Calculated properties

| formula | space group | system | measured | method | remark | result |
|---|---|---|---|---|---|---|
| Zr$_2$Nb$_4$C$_3$N$_3$ | P3m1, No. 156 | on the lattice of Ta2Nb4C3N3 | - | vdW-DF | - | density of states within about 0.4 eV of the Fermi level 0.317 states/eV per atom |
| Al4PAs3 | Pmm2 | -2.4% biaxial strain in the (001) plane | - | PBEsol+D3(BJ) | - | calculated smallest direct gap 1.275 eV |
| NbMoGa$_{10}$ | R-3, No. 148 | on the lattice of NbMoAl10 | - | DFT-PBE | - | density of states within about 0.4 eV of the Fermi level 0.241 states/eV per atom |
| wurtzite LiBr | P63mc | -3% uniaxial strain along [1-100] | unstrained LiBr (Fm-3m): volume = 20.81 Å³/atom (diffraction) | DFT-PBEsol | - | volume 24.3 Å³/atom |
| Zn$_3$P$_2$O$_8$ | C2/c, No. 15 | +2.4% uniaxial strain along [010] | - | PET-OMat-S (machine-learned potential) | - | energy relative to the unstrained cell 1.620 meV/atom; uniaxial stress, positive in tension 1.615 GPa |
| L12 MnNi3 | Pm-3m | - | ordered moment = 3.2 μB (for Mn, ordered alloy) | DFT-r2SCAN | - | density of states at the Fermi level 0.420 states/eV per atom; mean Fermi velocity 4.636 10⁵ m/s; spin polarisation near the Fermi level -23.19 %; largest spin moment on one atom 3.468 μB |
| LaAlO3 | R3m | - | LaAlO3 (perovskite, R-3c): formation enthalpy = -1801.6 kJ/mol (298 K) | DFT-PBEsol | - | formation energy -3.11 eV/atom |
| In2SeS | - | sheet | - | DFT-PBE | doubtful | ionization energy 6.16 eV |
| zinc-blende HgSe | F-43m | +1.5% biaxial strain in the (001) plane | unstrained HgSe (F-43m): volume = 27.98 Å³/atom (diffraction) | DFT-PBE | - | volume 31.3 Å³/atom |
| 15R-SiC | R3m, No. 160 | - | electron mass = 1 m_e (15R) | DFT (LDA) | - | mean electron effective mass 0.34 m_e |
| Li2PtOsO6 | R-3 | -2% biaxial strain in the (0001) plane | - | DFT-PBE | - | density of states within about 0.2 eV of the Fermi level 0.415 states/eV per atom; energy relative to the unstrained cell 6.219 meV/atom; mean in-plane stress, positive in tension -4.574 GPa |
| rutile ZnF2 | P42/mnm | -3% uniaxial strain along [001] | unstrained ZnF2 (P42/mnm): band gap = 7.0 eV | DFT-PBEsol | - | calculated band gap 3.45 eV |
| BaSrTi2O6 | Pm | - | Ba0.5Sr0.5TiO3 (alloy, Pm-3m): optical gap = 3.96 eV (film) | PBE0 | - | calculated band gap 4.40 eV |
| quartz (SiO$_2$) | P3$_2$21, No. 154 | +1% uniaxial strain along [1-100] | unstrained SiO2 (P42/mnm): optical gap = 8.75 eV (single crystal, 290 K, optical absorption threshold) | DFT-HSE06 | - | calculated smallest direct gap 7.785 eV |
| InB$_2$P$_3$ | R3, No. 146 | +1% biaxial strain in the (11-20) plane | - | DFT-PBE | - | mean electron effective mass 0.40 m_e |
| V$_2$SiGe | Pmmm, No. 47 | - | - | PET-OMAD-S (machine-learned potential) | - | shear modulus (Hill average) 72.57 GPa; Young's modulus (Hill average) 190.6 GPa |
| Mg$_2$CdZn$_2$Te$_5$ | Imm2, No. 44 | -0.75% biaxial strain in the (010) plane | - | DFT-r2SCAN | - | volume 31.6 Å³/atom |
| RbLiBi$_2$O$_4$ | C2, No. 5 | - | - | PBE+D4 | doubtful: it relaxed to a cell whose proportions differ from the given one's by over 8% | volume 19.6 Å³/atom |
| gamma-CuBr | - | +1% biaxial strain in the (111) plane | unstrained CuBr (F-43m): volume = 23.03 Å³/atom (diffraction) | DFT-PBEsol | - | volume 22.2 Å³/atom |
| Hg$_3$PAs | P-6m2, No. 187 | - | - | DFT-PBEsol | - | volume 25.6 Å³/atom |
| epsilon-FeSi | P213 | -3% uniaxial strain along [111] | unstrained FeSi (cubic, P213): band gap = 0.06 eV (single crystal, electrical resistivity) | HSEsol | doubtful: the step to a band edge, which was taken from another method's bands, may not hold here | calculated band gap 1.27 eV |
| MgCdZn$_2$O$_4$ | Pm, No. 6 | - | - | DFT-PBEsol | - | volume 13.5 Å³/atom |
| As$_2$Se$_3$ | C2/m, No. 12 | +2% biaxial strain in the (100) plane, other dimensions held | - | PBE+D3(BJ) | - | energy relative to the unstrained cell 6.127 meV/atom; mean in-plane stress, positive in tension 2.029 GPa |
| Pb$_2$CGe | P3m1, No. 156 | - | - | optB86b-vdW | - | volume 24.4 Å³/atom |